crystal; space group; case; functional; remark; result; measured
orthorhombic AgPt2Ir; Pmmm; -; PET-OMat-S (machine-learned potential); without LO-TO splitting; maximum zone-center phonon frequency (no LO-TO splitting) 181 cm-1; -
Z-phase TaCrN; P4/nmm; -0.5% biaxial strain in the (100) plane; PBEsol+DMFT; -; "highest long-lived on-site d-electron moment in the paramagnetic (PM) phase 0.128 Bohr magnetons; maximum equal-time d-shell moment 1.871 Bohr magnetons; QP mass enhancement 1.196"; -
CaC2-III; C2/m; -; HSE; -; calculated VBM–CBM gap 3.44 eV; -
trigonal Ga2In4P3As3; P3m1; at 1 GPa; HSE; without LO-TO splitting; maximum zone-center phonon frequency (no LO-TO splitting) 375 cm-1; -
hexagonal In3Ag4Sn; P-6m2; -; PET-OMat-S (machine-learned potential); -; volume per atom 22.3 Å3/atom; -
L12 Pt3Zr; Pm-3m; (001)-plane biaxial strain: -1.5%; MACE-MPA-0 (machine-learned potential); without LO-TO splitting; maximum zone-center phonon frequency (no LO-TO splitting) 196 cm-1; -
trigonal Hg7MgSSe7; P3m1; -; r²SCAN; without LO-TO splitting; maximum zone-center phonon frequency (no LO-TO splitting) 289 cm-1; -
tetragonal MgK2H4; I4/mmm; -; WC; -; volume per atom 15.2 Å3/atom; volume 15.82 Å³/atom (diffraction)
hexagonal Ca3Sr3As4P2; P-62m; -; r²SCAN; -; calculated VBM–CBM gap 0.41 eV; -
orthorhombic AlInAsSb; Pmmn; -; r²SCAN; -; calculated VBM–CBM gap 0.00 eV; -
orthorhombic MnSr2O3; Immm; -; LDA; doubtful: it includes the strain energy of another functional's geometry; ΔE_f -2.83 eV per atom; -
hexagonal AuTi4AsC2; P-6m2; -; HSE; -; density of states within about 0.2 eV of the Fermi energy 0.530 states/eV per atom; -
tetragonal MgGa2ZnBa; I-4m2; -; r²SCAN; -; "density 5.135 g cm⁻³; average nearest-neighbor distance 2.844 Å; unit cell dimension a 4.581 Å; c-axis lattice parameter 11.29 Å; mean distance d_avg of the 4 nearest atoms from the Mg site 2.746 Å"; -
tetragonal MoCs2F5; P4/mmm; (001)-plane biaxial strain: +1.5%; HSE; not the ground state; "unit cell dimension a 6.857 Å; c-axis lattice parameter 4.156 Å; density 3.881 g cm⁻³; average nearest-neighbor distance 2.337 Å; distance from fluorine to the closest atom in its first coordination shell 2.037 Å; maximum distance from F to its first-shell neighbors 2.078 Å"; -
rhombohedral In2Ga3As3Bi2; R3m; -; PET-MAD-S 1.6 (machine-learned potential); -; lowest optical phonon frequency at Γ (imaginary shown as negative) 27.12 cm-1; -
orthorhombic GaTiSi; Cmcm; at 9 GPa; GGA-PBEsol; -; lowest optical phonon frequency at Γ (imaginary shown as negative) 125.6 cm-1; -